Simulation summary

According to r2SCAN+U, RbKFeCl5 [Pmmm] has a largest atomic magnetic moment of 4.02 μB, a magnetization of 0.00 T and a ferromagnetic stabilization energy relative to the lowest competing magnetic order of -112 meV per magnetic atom.

At the hybrid DFT (HSE06) level, LiEuF3 [P63/m] shows a largest atomic magnetic moment of 6.80 μB, a magnetization of 1.39 T and a ferromagnetic stabilization energy relative to the lowest competing magnetic order of 0.0 meV per magnetic atom.

At the r2SCAN+rVV10 level, Sr2CoO4 [I4/mmm] shows a largest atomic magnetic moment of 1.91 μB, a magnetization of 0.28 T and a magnitude of the spin polarization at the Fermi level of 33 %.

According to DFT (PBE), GdYN2 [R-3m] has a largest atomic magnetic moment of 6.85 μB, a magnetization of 1.35 T, a magnitude of the spin polarization at the Fermi level of 99 % and a ferromagnetic stabilization energy relative to the lowest competing magnetic order of 1 meV per magnetic atom.

At the DFT (PBE) level, Cr3VO6 [R3] shows a largest atomic magnetic moment of 2.24 μB, a magnetization of 0.12 T, a magnitude of the spin polarization at the Fermi level of 100 % and a ferromagnetic stabilization energy relative to the lowest competing magnetic order of -110 meV per magnetic atom.

At the r2SCAN+U level, Fe4Al3CrO12 [R3] shows a largest atomic magnetic moment of 3.94 μB, a magnetization of 0.00 T and a ferromagnetic stabilization energy relative to the lowest competing magnetic order of -75.7 meV per magnetic atom.

At the DFT (r2SCAN) level, LuCrF5 [P4/mmm] shows a largest atomic magnetic moment of 2.95 μB, a magnetization of 0.00 T and a ferromagnetic stabilization energy relative to the lowest competing magnetic order of -16 meV per magnetic atom.

According to DFT (r2SCAN), NbReO2(PO4)2 [P-1] has a largest atomic magnetic moment of 0.78 μB, a magnetization of 0.00 T, a magnitude of the spin polarization at the Fermi level of 0.0 % and a ferromagnetic stabilization energy relative to the lowest competing magnetic order of -11 meV per magnetic atom.

According to DFT (r2SCAN), melilite-type Sr2CoGe2O7 has a largest atomic magnetic moment of 2.44 μB, a magnetization of 0.00 T and a ferromagnetic stabilization energy relative to the lowest competing magnetic order of -5 meV per magnetic atom. When Sr2CoGe2O7 (P-421m) is measured, the ordered moment is 2.81 μB (for Co, 2.5 K, neutron powder diffraction) and the saturation moment per atom is 0.285 μB (in a saturating field, in the basal plane, 1.4 K, pulsed-field magnetization).

At the r2SCAN+U level, MnVO4 [Imma] shows a largest atomic magnetic moment of 3.29 μB, a magnetization of 0.00 T and a ferromagnetic stabilization energy relative to the lowest competing magnetic order of -36 meV per magnetic atom.

At the DFT (PBE) level, NiHfTa2O8 [P2] shows a largest atomic magnetic moment of 1.58 μB and a ferromagnetic stabilization energy relative to the lowest competing magnetic order of -3 meV per magnetic atom.

According to r2SCAN+U, CdNi2O3 [P-3m1] has a largest atomic magnetic moment of 1.69 μB, a magnetization of 0.00 T and a ferromagnetic stabilization energy relative to the lowest competing magnetic order of -53 meV per magnetic atom.

At the DFT (PBE) level, CrHSeS [I41md] shows a largest atomic magnetic moment of 2.76 μB, a magnetization of 0.49 T and a ferromagnetic stabilization energy relative to the lowest competing magnetic order of 20 meV per magnetic atom.

At the DFT (r2SCAN) level, CsMnVS4 [I-4] shows a largest atomic magnetic moment of 3.97 μB, a magnetization of 0.00 T and a ferromagnetic stabilization energy relative to the lowest competing magnetic order of -5 meV per magnetic atom.

At the r2SCAN+rVV10 level, KMnSb [P4/nmm] shows a largest atomic magnetic moment of 4.25 μB, a magnetization of 0.00 T and a ferromagnetic stabilization energy relative to the lowest competing magnetic order of -285 meV per magnetic atom. In experiments on KMnSb (P4/nmm), the ordered moment is 4 μB (for Mn, 11 K, neutron powder diffraction).

According to r2SCAN+rVV10, Li2Mn(OH)6 [P1] (remark: the magnetic order is undecided) has a largest atomic magnetic moment of 2.55 μB and a magnetization of 0.34 T.

According to r2SCAN+U, Mn3O4(OH)4 [R3m] (remark: the magnetic order is undecided) has a largest atomic magnetic moment of 2.54 μB, a magnetization of 0.79 T and a ferromagnetic stabilization energy relative to the lowest competing magnetic order of 0.0 meV per magnetic atom.

According to PBE+U, MnCrAsO6 [P-421m] has a largest atomic magnetic moment of 3.11 μB, a magnetization of 0.78 T, a magnitude of the spin polarization at the Fermi level of 100 % and a ferromagnetic stabilization energy relative to the lowest competing magnetic order of 25 meV per magnetic atom.

According to r2SCAN+U+rVV10, TlCoCl3 [P63/mmc] has a largest atomic magnetic moment of 2.65 μB, a magnetization of 0.00 T and a ferromagnetic stabilization energy relative to the lowest competing magnetic order of -13 meV per magnetic atom.

According to r2SCAN+rVV10, K2AgPdBr6 [P21/c] (remark: the magnetic order is undecided) has a largest atomic magnetic moment of 0.38 μB, a magnetization of 0.03 T, a magnitude of the spin polarization at the Fermi level of 28 % and a ferromagnetic stabilization energy relative to the lowest competing magnetic order of 3 meV per magnetic atom.

At the r2SCAN+U level, PbMnCl6 [R-3] (remark: the magnetic order is undecided) shows a largest atomic magnetic moment of 3.21 μB, a magnetization of 0.00 T and a ferromagnetic stabilization energy relative to the lowest competing magnetic order of -1 meV per magnetic atom.

At the r2SCAN+U level, NiRhVO5 [C2/c] shows a largest atomic magnetic moment of 1.67 μB, a magnetization of 0.00 T and a ferromagnetic stabilization energy relative to the lowest competing magnetic order of -9 meV per magnetic atom.

At the r2SCAN+U+rVV10 level, CsCoFeO4 [I-4] shows a largest atomic magnetic moment of 3.50 μB, a magnetization of 0.00 T and a ferromagnetic stabilization energy relative to the lowest competing magnetic order of -613 meV per magnetic atom.

According to r2SCAN+U, CrReO5 [P4/n] has a largest atomic magnetic moment of 2.18 μB, a magnetization of 0.00 T and a ferromagnetic stabilization energy relative to the lowest competing magnetic order of -139 meV per magnetic atom.

According to r2SCAN+U, BaFeBO4 [P63] has a largest atomic magnetic moment of 3.74 μB, a magnetization of 0.00 T and a ferromagnetic stabilization energy relative to the lowest competing magnetic order of -13 meV per magnetic atom.

According to DFT (r2SCAN), Ag2VO4 [Cmcm] (remark: the magnetic order is undecided) has a largest atomic magnetic moment of 0.32 μB, a magnetization of 0.00 T, a magnitude of the spin polarization at the Fermi level of 0.0 % and a ferromagnetic stabilization energy relative to the lowest competing magnetic order of -3.4 meV per magnetic atom.

According to r2SCAN+rVV10, NaV3Se4 [C2/m] has a largest atomic magnetic moment of 2.21 μB, a magnetization of 0.00 T, a magnitude of the spin polarization at the Fermi level of 0.0 % and a ferromagnetic stabilization energy relative to the lowest competing magnetic order of -45 meV per magnetic atom.

According to DFT (r2SCAN), BaFeIO6 [P312] has a largest atomic magnetic moment of 3.92 μB, a magnetization of 0.00 T and a ferromagnetic stabilization energy relative to the lowest competing magnetic order of -9 meV per magnetic atom.

According to DFT (r2SCAN), trirutile Cr2TeO6 has a largest atomic magnetic moment of 2.36 μB, a magnetization of 0.00 T and a ferromagnetic stabilization energy relative to the lowest competing magnetic order of -37 meV per magnetic atom. Measurements on it find an ordered moment of 2.5 μB (tetragonal, for Cr, neutron diffraction).

At the DFT (r2SCAN) level, Co2NiB [I-4] shows a largest atomic magnetic moment of 1.77 μB, a magnetization of 1.05 T, a magnitude of the spin polarization at the Fermi level of 45 % and a ferromagnetic stabilization energy relative to the lowest competing magnetic order of 86.8 meV per magnetic atom.

According to DFT (r2SCAN), Sc2MnCo [Fm-3m] has a largest atomic magnetic moment of 3.87 μB, a magnetization of 0.67 T, a magnitude of the spin polarization at the Fermi level of 72 % and a ferromagnetic stabilization energy relative to the lowest competing magnetic order of 63 meV per magnetic atom.

At the r2SCAN+U level, Cs2TiVF6 [C2/m] (remark: the magnetic order is undecided) shows a largest atomic magnetic moment of 2.20 μB, a magnetization of 0.06 T and a ferromagnetic stabilization energy relative to the lowest competing magnetic order of -126 meV per magnetic atom.